First-principles data

Crystal; Symmetry; System; Theory; Remark; Result; observed
InB3P4; P-4m2, tetragonal; -; DFT-PBEsol; -; bulk elastic modulus 130 GPa; -
cubic perovskite caesium magnesium fluoride; -; -; WC; -; volume per atom 14.7 A^3/atom; -
rock salt strontium sulphide; Fm-3m, cubic; applied [001]–[110] shear of +1.5%; DFT-PBE; doubtful; average electron effective mass 0.40 m_0; -
MoWC2; P-3m1; -; DFT-PBEsol; -; "second-order elastic constant C33 860.4 GPa; second-order elastic constant C44 329.1 GPa; Hill-averaged Poisson ratio 0.238; polycrystalline longitudinal sound velocity 7.605 km s⁻¹; v_t (polycrystal) 4.461 km s⁻¹; Debye temperature from elastic constants 675.9 K"; -
B2AlP2Sb; I-4m2; -; PET-OMAD-S (machine-learned potential); -; min. optical phonon freq. at Γ (imag. as negative) 135.8 cm-1; -
BaAlSiH; P3m1; -1.6% uniaxial strain along [0001]; GW (G0W0 from PBE); -; theoretical band gap 1.02 eV; -
TaRuRhAl; P4mm, tetragonal; -; DFT-r2SCAN; -; formation energy -0.73 eV/atom; -
RuIr3; Pm-3m; -; DFT (LDA); doubtful: it includes the strain energy of another functional's geometry; alloy formation energy referenced to the Fm-3m phases of iridium and ruthenium -59.37 meV per atom; -
RuAgRh2; P3m1; -; SevenNet-0 (machine-learned potential); -; formation energy 0.23 eV/atom; -
rock-salt NaCl; Fm-3m; -; SCAN; -; volume per atom 21.5 A^3/atom; volume 22.43 Å³/atom (diffraction)
rock-salt ZrN; Fm-3m; -; DFT-PBEsol; -; "ρ_calc 7.410 g/cm³; average nearest-neighbor distance ⟨d_NN⟩ 2.276 Å; unit cell dimension a 4.552 Å; average Zr-site bond length (6 nearest neighbors) 2.276 Å"; density 7.32 g/cm³ (fcc), a = 4.62 Å (NaCl type (B1))
GaAs (gallium(III) arsenide); -; +2.4% [110] uniaxial strain, lateral dimensions fixed; GW (G0W0 from PBE); -; theoretical minimum direct band gap 1.020 eV; unstrained GaAs (cubic, F-43m): band gap 1.35 eV